## gallium aluminum nitride (GaAl4N5) (No. 71), -3% strain applied along the [010] axis
DFT (PBEsol) results
lowest optical phonon frequency at Γ (imaginary shown as negative): 151.9 cm-1
mean κ_lat (T = 300 K): 29.45 W/m-K
direction-averaged lattice contribution to the thermal conductivity at 300 K with every element isotopically pure: 29.64 W/m-K

## Ca8N4Se (No. 216)
PET-OMat-S (machine-learned potential) results
atomic volume: 23 A^3/atom

## MgCdSi2P4 (I-4), +1.2% biaxial strain in the (001) plane
DFT (PBEsol) results
remark: without LO-TO splitting
highest optical phonon frequency at Γ: 475 cm-1

## GeZr2O6 (No. 8)
DFT (r2SCAN) results
average nearest-neighbor distance around Zr (CN = 6): 2.095 Å

## niobium sulfide (NbS) (No. 187)
DFT (PBEsol) results
atomic volume: 15 A^3/atom
measured: volume 15.55 Å³/atom (diffraction)

## In3NO3 (R-3m)
DFT (PBEsol) results
remark: without LO-TO splitting
highest optical phonon frequency at Γ: 662 cm-1

## intermetallic MnAu4 (No. 87)
DFT (r2SCAN) results
net spin moment: 0.9 Bohr magnetons per atom
measured: saturation moment per atom 0.83 μB (Ni4Mo type, 0 K, ordered state)

## PtSiP2 (No. 115), lattice parameters set to NiSiP2 values
DFT (LDA) results
D(E) averaged from about 0.2 eV below to about 0.2 eV above E_F: 0.275 states/eV per atom
average v_F: 6.147 10⁵ m/s

## intermetallic Zn8AgAu (No. 10)
SevenNet-l3i5 (machine-learned potential) results
lowest optical phonon frequency at Γ (imaginary shown as negative): 32.78 cm-1

## Rb2MoCl4Br2 (I4/mmm), on the lattice of Cs2MoCl4Br2
HISS results
net spin moment: 0.2 Bohr magnetons per atom

## Mg4SSe3 (No. 38)
SevenNet-l3i5 (machine-learned potential) results
formation energy: -1.3 eV/atom

## intermetallic SrCu5 (No. 216)
PBEsol+D3(BJ) results
atomic volume: 14 A^3/atom
measured: SrCu5 (P6/mmm): volume 16.21 Å³/atom (diffraction)

## Zn7SeTe6 (No. 160)
DFT (r2SCAN) results
calculated bandgap: 1.2 eV

## potassium silver cadmium selenide (KAgCdSe2) (No. 13)
optB88-vdW results
atomic volume: 28 A^3/atom

## VMoSSe3 (No. 156)
HSE06+D3(BJ) results
calculated bandgap: 0.4 eV

## SiC (No. 136), -3% strain applied along the [100] axis
DFT (PBEsol) results
atomic volume: 11 A^3/atom
measured: unstrained SiC (R3m): volume 10.33 Å³/atom (diffraction)

## intermetallic CaPd2Sn (No. 166)
MVS results
D(E) averaged from about 0.2 eV below to about 0.2 eV above E_F: 0.481 states/eV per atom
average v_F: 7.446 10⁵ m/s

## SrAs2Se2S2 (No. 1)
DFT (PBEsol) results
remark: doubtful
directional harmonic mean hole mass ⟨1/m_h*⟩⁻¹: 1.071 mₑ

## platinum palladium silicide (PtPdSi) (No. 129)
r2SCAN-L results
D(E) averaged from about 0.2 eV below to about 0.2 eV above E_F: 0.151 states/eV per atom

## Au3Cu (Pm-3m), +2% biaxial strain in the (110) plane, other dimensions held
hybrid DFT (HSE06) results
strain-induced change in total energy: 11.16 meV atom⁻¹
⟨σ_∥⟩ (tension positive): 5.326 GPa

## intermetallic TiNbNi2Zn2 (No. 164), uniaxial strain ∥ [1-100]: +2%, transverse dimensions constant
hybrid DFT (HSE06) results
D(E) averaged from about 0.2 eV below to about 0.2 eV above E_F: 0.365 states/eV per atom
strain-induced change in total energy: 4.367 meV atom⁻¹
uniaxial stress (+ tensile, − compressive): 5.090 GPa

## zinc oxide (ZnO) (No. 186), (11-20) biaxial strain, ε = +0.5%
DFT (PBEsol) results
atomic volume: 12 A^3/atom

## vanadium oxide (VO2) (No. 194)
r2SCAN-L results
net spin moment: 0.2 Bohr magnetons per atom

## calcium silver arsenide (CaAg2As2) (No. 139)
DFT (r2SCAN) results
formation energy: -0.5 eV/atom